DFT results

- triclinic Sn2Pb2S3Te in P-1, #2: r2SCAN mean atomic volume 27.4 Å^3/atom
- chalcopyrite SnCdSb2: PET-MAD-S 1.6 (machine-learned potential) mean atomic volume 34.9 Å^3/atom
- tetragonal Al2Pt2Ba in I4/mmm, #139: r2SCAN mean atomic volume 21.7 Å^3/atom
- CdZn3Te4 in Cm: HSE06 mean atomic volume 30.5 Å^3/atom
- triclinic Ni2Co2Fe in P-1, #2: PBEsol mean atomic volume 10.5 Å^3/atom
- monoclinic HfBaP2 in C2/m, #12: r2SCAN mean atomic volume 24.6 Å^3/atom
- orthorhombic ZnNi2La2 in Immm, #71: r2SCAN mean atomic volume 20.3 Å^3/atom
- tetragonal PdSrSb in I41md, #109: PBEsol mean atomic volume 26.3 Å^3/atom
- L10 iron platinum: PBEsol mean atomic volume 13.4 Å^3/atom; vs measured: volume 13.70 Å³/atom (diffraction)
- ZrSiTe in P4/nmm: rev-vdW-DF2 mean atomic volume 21.8 Å^3/atom; vs measured: volume 21.58 Å³/atom (diffraction)
- Nb4Co3Ir in Pm: r2SCAN mean atomic volume 14.9 Å^3/atom
- BaCaCoN2 in C2/m: r2SCAN mean atomic volume 19.2 Å^3/atom